compound, space group, system, theory, average volume per atom [Å3/atom], experimental value
Nb3Ta4, P6/mmm, -, AM05, 18.1, -
Hg2MgS2Te2Zn, Fmm2, -, DFT (LDA), 26.9, -
rocksalt NSc, Fm-3m, -3% equibiaxial strain in (110), DFT (PBEsol), 10.6, unstrained NSc (Fm-3m): volume = 10.94 Å³/atom (diffraction)
Fe4Si3Ti, P4/mmm, -, hybrid DFT (HSE06), 10.5, -
CoRh3S8, R-3m, -, r2SCAN+rVV10, 17.5, -
AlTiZr2, P4/mmm, -, DFT (LDA), 18.7, -
Ge6SiSn, P3m1, -, DFT (LDA), 23.6, -
Ba2AlTaO6, P4/mmm, -, PET-OMAD-S (machine-learned potential), 12.7, -
zincblende BN, -, +1.2% uniaxial strain parallel to [111], non-SCC DFTB (tight binding), 6.4, unstrained BN (F-43m): volume = 5.91 Å³/atom (diffraction)
Cs2KRbS2, P-4m2, -, r2SCAN+rVV10, 40.2, -
BaCdInPt2, F222, -, hybrid DFT (HSE06), 24.2, -
L12 Ir3Ti, Pm-3m, -, HISS+SOC, 14.0, volume = 14.21 Å³/atom (diffraction)
Mn3Mo2Si, R-3m, -, SevenNet-l3i5 (machine-learned potential), 12.7, -
zincblende GeSi, F-43m, -, OFR2, 21.1, -
O4SiZr, I-4m2, -, DFT (r2SCAN), 23.4, O4SiZr (I41/amd): volume = 10.88 Å³/atom (diffraction)
HfTi2AlC4, Pmmm, -, LAK, 10.9, -
CaIn2O6Sn, R3, -, DFT (LDA), 12.8, -
Cs3HO4S, P-43m, -, MS2, 23.9, -
LaRhRu, Imma, -, HISS, 18.7, -
1T-HfS2, P-3m1, at 1 GPa, DFT (LDA), 20.2, -
CsAuC2, P4/mmm, -, PBEsol+D3(BJ), 27.8, -
Y2O2Te, I4/mmm, -, DFT (PBEsol), 18.6, -
AsNbP, C2/m, -, DFT (LDA), 16.5, -
SrMgLa2, Fm-3m, -, DFT (PBEsol), 34.7, -